First-principles data

| compound | space group | system | theory | remark | result | measured |
|---|---|---|---|---|---|---|
| PbSnSSe | C2/m | - | DFT-r2SCAN | without LO-TO splitting | highest Γ-point phonon frequency 198 cm^-1 | - |
| chalcopyrite CuInSe2 | I-42d | -0.8% uniaxial strain along [110] | r2SCAN0 | - | calculated direct band gap 1.595 eV | unstrained CuInSe2 (I-42d): band gap = 1.0 eV |
| Ca2ScIO6 | R3 | - | DFT-PBEsol | - | B_0 131 GPa | - |
| Cu2ZnSiS4 | Pmn21 | +2.25% uniaxial strain along [001] | DFT-r2SCAN | - | longest Zn bond length in the first coordination shell 2.369 Å; average transverse strain -0.540 % | - |
| SrCaHf3O8 | Cm | - | DFT (LDA) | doubtful: it includes the strain energy of another functional's geometry | E_mix (ref. Ca₂Hf₃O₈ and Sr₂Hf₃O₈, both C2/m) 4.367 meV per atom | - |
| Mo₄TeSSe₆ | Cm | - | HSE06+D3(BJ) | - | hole effective mass (harmonic mean over directions) 0.796 m0; E_mix (ref. Mo₂SSe₃ and Mo₂TeSe₃, both C2/m) 1.041 meV per atom | - |
| hexagonal zirconium monophosphide | - | - | DFT-r2SCAN | - | atomic volume 18.7 A^3/atom | ZrP (Fm-3m): volume = 18.30 Å³/atom (diffraction) |
| Ba₄SnGeSeS₇ | P1 | - | DFT-HSE06 | - | formation energy -1.60 eV atom⁻¹ | - |
| Mn₂OsSi | Pmmm | - | DFT-PBEsol | doubtful | mass density 11.41 g cm⁻³; average nearest-neighbor distance 2.477 Å; lattice constant a 2.892 Å; lattice parameter b 4.022 Å; c 4.107 Å; avg. NN distance at the Os site (8 neighbors) 2.494 Å | - |
| LaZnPO | R-3m | - | DFT-r2SCAN | without LO-TO splitting | highest Γ-point phonon frequency 417 cm^-1 | - |
| In₃GaP₄ | P-4m2 | - | DFT (LDA) | - | lowest ω_opt(Γ) (< 0 if imaginary) 57.95 cm^-1 | - |
| YCo₂Ge₂ | I4/mmm | +3% biaxial strain in the (001) plane | DFT-PBEsol | without LO-TO splitting | highest Γ-point phonon frequency 288 cm^-1 | - |
| platinum | - | -0.5% biaxial strain in the (110) plane | SOGGA | - | atomic volume 14.8 A^3/atom | unstrained Pt (Fm-3m): volume = 15.08 Å³/atom (diffraction) |
| CsKCd₂OSe₂ | Cm | - | DFT-HSE06 | - | atomic volume 28.4 A^3/atom | - |
| Cd₂STe | Cm | - | DFT-PBEsol | - | density of states within about 0.2 eV of the Fermi energy 0.187 states/eV per atom; Fermi-surface average of v_F 5.242 10⁵ m/s | - |
| TlPSSe₂ | Immm | - | DFT-HSE06 | - | mass density 4.822 g cm⁻³; average nearest-neighbor distance 2.394 Å; lattice constant a 7.374 Å; lattice parameter b 8.526 Å; c 9.319 Å; avg. NN distance at the Tl site (10 neighbors) 3.664 Å | - |